Formula & Symmetry & System & Functional & Remark & Result & experiment \\
\hline
Ge₃PdSr & I4mm & - & hybrid DFT (HSE06) & - & density of states within about 0.4 eV of the Fermi level 0.284 states/eV per atom & - \\
BiBr₄Te₂ & P1̄ & Sb_Te (site 2 of 2), 1 of 8 replaced & HSE06+D3(BJ) & doubtful: it includes the strain energy of another functional's geometry & substitution energy 0.2 eV & - \\
zinc-blende magnesium selenide & F4̄3m & Rh_Mg, 1 of 27 replaced & hybrid DFT (HSE06) & - & calculated gap between filled and empty levels 2.133 eV; net spin moment of the cell 3 μB; largest spin moment on one atom 1.875 μB & - \\
C₂N₄Ta₃W₃ & P3m1 & V_Ta⁰ (site 1 of 3), 48-atom supercell & hybrid DFT (HSE06) & - & density of states within about 0.4 eV of the Fermi level 0.162 states/eV per atom & - \\
Sr2HfPtO6 & C2/m & - & DFT (r2SCAN) & - & lattice constant a 9.821 Å; lattice constant b 5.659 Å; lattice constant c 5.723 Å & - \\
Mn₂Ni₅Si & Pbam & Fe_Mn, 1 of 8 replaced & PET-OMat-S (machine-learned potential) & - & substitution energy 0.3 eV & - \\
Ge₃Ti₂Zn(010) surface & Amm2 & film thickness 5.5 Å & DFT (PBEsol) & doubtful: the cells may differ in a second way, such as a distortion that only some of them made, so their differences needn't come from the stated change & density of states within about 0.2 eV of the Fermi level 1.091 states/eV per atom & - \\
Mo₃Nb₃Pt₂ & R32 & - & DFT (r2SCAN) & - & volume 16 Å³ per atom & - \\
BeCl₄Cu₂ & I4̄2m & V_Cl⁰, 35-atom simulation cell, with respect to the elemental phases & hybrid DFT (HSE06) & doubtful: it includes the strain energy of another functional's geometry & formation energy 4.1 eV & - \\
Al₄BaZn₃ & P4/mmm & Sn_Al, 1 of 16 replaced & DFT (r2SCAN) & doubtful & substitution energy 0.0 eV & - \\
HfSi₄TiW₂ & Pm & Sb_Si (site 1 of 4), 1 of 16 replaced & MACE-MPA-0 (machine-learned potential) & doubtful: it relaxed to a cell whose proportions differ from the given one's by over 8% & substitution energy 1.9 eV & - \\
CdGa2HfO6 & P-3m1 & (11-20) surface, 6.8 Å film & hybrid DFT (HSE06) & - & calculated band gap 3.3 eV & - \\
Cd₅MgSe₄Te₂ & P3m1 & P_Se (site 3 of 4), 1 of 12 replaced & DFT (LDA) & - & calculated widest gap near the Fermi level 0.322 eV; calculated gap between filled and empty levels 0.000 eV & - \\
CoIr₄(0001) surface & R3̄m & film thickness 10.8 Å & DFT (PBEsol) & - & mean distance to the nearest neighbour 2.609 Å; distance between the film's outermost nuclei 8.459 Å; shortest distance between two atoms 2.560 Å & - \\
CaZn3F8 & Cm & neutral F vacancy (site 5 of 8), 36-atom cell, from the pure elements & DFT (r2SCAN) & - & formation energy 6.0 eV & - \\
B₂CoMg₂Rh₅ & P4/mbm & - & AM05 & - & density of states within about 0.4 eV of the Fermi level 0.599 states/eV per atom; spin polarisation near the Fermi level -35.69 %; largest spin moment on one atom 1.985 μB & - \\
AlAsGa₄Sb₄ & Cm & - & DFT (r2SCAN) & doubtful: the k-mesh, or the interpolation on it, may be too coarse & lattice constant a 7.399 Å; lattice constant b 4.309 Å & - \\
Mo2SSeTe2 & Pm & - & TM & - & calculated widest gap near the Fermi level 0.691 eV; calculated gap between filled and empty levels 0.691 eV & - \\
Fe₂Ni₅(110) surface & C2/c & film thickness 8.0 Å & DFT (r2SCAN) & - & surface energy 2.4 J/m² & - \\
MgO₃Zn₂ & P2₁/m & Li_Zn (site 2 of 2), 1 of 8 replaced & hybrid DFT (HSE06) & - & calculated widest gap near the Fermi level 3.643 eV; calculated gap between filled and empty levels 0.000 eV; net spin moment of the cell 1 μB; largest spin moment on one atom 0.194 μB & MgO3Zn2 (alloy, P63mc): band gap = 3.99 eV (film, optical transmission) \\
In6Al3GaP4As6 & Pm & - & MACE-MPA-0 (machine-learned potential) & - & longitudinal speed of sound in a polycrystal 4.703 km/s; transverse speed of sound in a polycrystal 2.439 km/s; elastic Debye temperature 275.0 K & - \\
BaMnO₆Pt & P312 & Oᵢ⁰, 27-atom supercell & DFT (r2SCAN) & - & calculated widest gap near the Fermi level 1.353 eV; calculated gap between filled and empty levels 0.102 eV & - \\
BeCd2SeTe2 & Imm2 & (010) surface, 8.5 Å film & hybrid DFT (HSE06) & - & surface energy 0.3 J/m² & - \\
AsS & P212121 & O substituting for S (site 1 of 2), 1 in 16 & r²SCAN+D3(BJ) & - & lattice constant a 5.525 Å; lattice constant b 8.346 Å; lattice constant c 9.531 Å; mean distance from the doped site to its 2 nearest neighbours 1.821 Å; change in volume per atom -0.970 % & - \\